First-principles data

[PBE+U] ilmenite-type CoTiO3 (remark: in its own antiferromagnetic order): net magnetic moment μ = 0.00 μB per atom
[r2SCAN] scheelite SrWO4 (remark: the highest of several in any direction): LO(Γ) frequency = 905 1/cm
[HSE06] Tb4GaSbS9 (Aea2, no. 41) (remark: 4f levels left out): calculated minimum direct band gap = 3.17 eV; vs measured: band gap 2.44 eV (orthorhombic)
[HSEsol] hcp Ho (P63/mmc, no. 194) (remark: 4f moments left out): net magnetic moment μ = 0.63 μB per atom; vs measured: saturation moment per atom 10.34 μB (extrapolated to 0 K)
[r2SCANh] tetragonal Heusler Rh2FeSn: lattice parameter a = 4.145 Å, unit cell dimension c = 6.915 Å; vs measured: a = 4.15, c = 6.912 Å (tetragonally distorted Heusler, 293 K)
[PBE] CsBiGeS4 (P21/c, no. 14): lattice parameter a = 6.744 Å, lattice parameter b = 7.028 Å, unit cell dimension c = 19.663 Å, lattice parameter β = 112.59 deg
[r2SCAN+rVV10] cubic SrTiO3 (Pm-3m, no. 221): K0 = 194 GPa; vs measured: bulk modulus 176 GPa
[revPBE] beta-MnB: Mn spin moment = 1.88 Bohr magnetons
[revPBE+D3] Na2Ti2As2O (I4/mmm, no. 139) (remark: in its own antiferromagnetic order): net magnetic moment μ = 0.00 μB per atom
[PBEsol] Rh2Si (Pnma, no. 62): lattice parameter a = 5.355 Å, lattice parameter b = 3.924 Å, unit cell dimension c = 7.401 Å; vs measured: a = 5.41, b = 3.93, c = 7.38 Å (X-ray diffraction, on the paper's own axes)
[PBE+D3] Eu (Im-3m): volume = 39.0 Å³/atom
[HSE06] MgB4 (Pnma): ΔHf = -0.15 eV/atom; vs measured: formation enthalpy -25.1 kcal/mol (298 K, high-temperature equilibrium)